Simulation summary

δ-tungsten mononitride (P-6m2, No. 187), uniaxial strain ε = +3.6% along [1-100] by LDA (remark: without LO-TO splitting) => top optical phonon 489 cm-1
gallium aluminum phosphide GaAlP2 (P3m1, No. 156) by PBE (remark: without LO-TO splitting) => top optical phonon 425 cm-1
MgO (Fm-3m), -0.8% biaxial strain in the (001) plane by PBE (remark: without LO-TO splitting) => top optical phonon 397 cm-1; vs experiment: unstrained MgO (rocksalt, Fm-3m): highest zone-centre phonon = 396.5 cm⁻¹ (single crystal, 295 K, infrared reflectance)
tin monoxide (SnO), two-dimensional (2D) nanosheet, uniaxially strained by +1.2% along a shortest lattice vector by PET-OMAD-S (machine-learned potential) (remark: without LO-TO splitting) => top optical phonon 468 cm-1
As1 Bi3 O7 (P-1, No. 2) by SevenNet-0+D3(BJ) (machine-learned potential) (remark: without LO-TO splitting) => top optical phonon 658 cm-1
Cl3 Cs2 I3 Te1 (R3m, No. 160) by PET-OMat-S (machine-learned potential) (remark: without LO-TO splitting) => top optical phonon 230 cm-1
barium niobium oxide BaNbO3 (Pm-3m, No. 221), under 20 GPa pressure by PET-MAD-S 1.6 (machine-learned potential) (remark: without LO-TO splitting) => top optical phonon 689 cm-1
NaLuS2 (R-3m), +4.5% uniaxial strain along [1-100], other dimensions held by PBEsol (remark: without LO-TO splitting) => top optical phonon 271 cm-1